Computed values

HSE06 gives ZnMo3N6 in R3m a theoretical smallest direct band-gap energy E_g,dir of 1.88 eV. HSE06 gives Ca3ZrSe4 in P3m1 a theoretical smallest direct band-gap energy E_g,dir of 0.87 eV and a theoretical E_gap with SO coupling of 0.45 eV. HSE06 gives Cu3In3Ga2P2S6 in I-42m a theoretical smallest direct band-gap energy E_g,dir of 1.60 eV. HSE06 gives AlGeSe in P6_3mc a theoretical smallest direct band-gap energy E_g,dir of 1.43 eV and a theoretical E_gap with SO coupling of 1.25 eV. r²SCAN gives Cd3Cr9S16 in Cmc2_1 a theoretical smallest direct band-gap energy E_g,dir of 0.32 eV. HSE06 gives MgZn3S4 in R3m a theoretical smallest direct band-gap energy E_g,dir of 3.19 eV. In experiments on Zn0.75Mg0.25S (alloy, P63mc), the band gap is 3.95 eV (film, 300 K, optical transmission). r²SCAN gives Ba2SmMgN3 in P4/mmm (remark: 4f levels left out) a theoretical smallest direct band-gap energy E_g,dir of 0.37 eV. r²SCAN+U gives manganese difluoride in P6_3mc a theoretical smallest direct band-gap energy E_g,dir of 3.37 eV. When MnF2 (rutile, P42/mnm) is measured, the band gap is 9.0 eV. r²SCANh gives orthorhombic digallium triselenide a theoretical smallest direct band-gap energy E_g,dir of 1.79 eV, a theoretical E_gap with SO coupling of 1.66 eV, a ρ of 4.96 g cm⁻³ and a signed distance to the hull of all other phases (positive above) of 6 meV atom⁻¹. When Ga2Se3 (α, sphalerite, F-43m) is measured, the smallest direct gap is 2.1 eV. When Ga2Se3 (β, Cc) is measured, the band gap is 1.96 eV (300 K, indirect, electroabsorption). r²SCAN gives Ag2InAlO4 in R-3m a theoretical smallest direct band-gap energy E_g,dir of 1.39 eV. HSE06 predicts that Cs3Sc3Ti2S10 in Cm has a theoretical smallest direct band-gap energy E_g,dir of 1.33 eV and a theoretical E_gap with SO coupling of 1.32 eV. HSE06 predicts that Cs4SnTe4 in P-43m has a theoretical smallest direct band-gap energy E_g,dir of 2.21 eV.